Simulation summary

green phase BaSm₂CuO₅ | PBE+D3 (remark: 4f moments left out) | m_spin(Cu): 0.54 μ_B
Ba₂CuTeO₆ [C2/m, monoclinic] | BLYP (remark: it relaxed far from the starting structure) | m_spin(Cu): 0.52 μ_B
Cu3Mg(OH)6Cl2 [P-3m1] | SCAN | m_spin(Cu): 0.71 μ_B
Cu₄O₃ [I4₁/amd, tetragonal] | r2SCAN+U | m_spin(Cu): 0.64 μ_B [lab value: ordered moment = 0.46 μB (for Cu, on Cu²⁺, the only magnetic site, by neutron diffraction, on a natural single crystal)]
CuCd(SeO₃)₂ [P2₁/c, monoclinic] | r2SCAN+U | m_spin(Cu): 0.71 μ_B
orthorhombic lithium copper vanadate | PBE+U | m_spin(Cu): 0.57 μ_B [lab value: ordered moment = 0.31 μB (for Cu, by neutron diffraction, on a single crystal)]
copper sulfate [Pnma, orthorhombic] | HSE | m_spin(Cu): 0.80 μ_B [lab value: ordered moment = 0.8 μB (CuSO4 type, for Cu, neutron diffraction)]
inverse spinel copper ferrite [Imma, orthorhombic] | PBE0 | m_spin(Cu): 0.73 μ_B | m_spin(Fe): 3.99 μ_B
Tl2Ba2CaCu2O8 [I4/mmm] | r²SCAN | m_spin(Cu): 0.45 μ_B
dicalcium cuprate [Immm, orthorhombic] | vdW-DF3-opt2 | m_spin(Cu): 0.23 μ_B [lab value: ordered moment = 0.09 μB (quasi one-dimensional corner-sharing Cu-O chain structure, single crystal, for Cu, zero-field muon spin relaxation)]
CuAs2O4 [P42/mbc] | vdW-DF-cx | m_spin(Cu): 0.62 μ_B
triclinic copper tungstate, with r2SCAN cell and atomic positions | r2SCAN with its own U and V | m_spin(Cu): 0.80 μ_B [lab value: ordered moment = 0.67 μB (triclinic cuproscheelite, for Cu)]
rubidium tetrachlorocuprate [Cmce, orthorhombic] | optB86b-vdW | m_spin(Cu): 0.43 μ_B
BaTm₂CuO₅ [Pnma, orthorhombic] | r2SCAN+D4 (remark: 4f moments left out) | m_spin(Cu): 0.63 μ_B
cesium tetrachlorocuprate [Pnma, orthorhombic] | r2SCAN0 | m_spin(Cu): 0.74 μ_B
brown phase BaNd₂CuO₅ | HSE (remark: 4f moments left out) | m_spin(Cu): 0.69 μ_B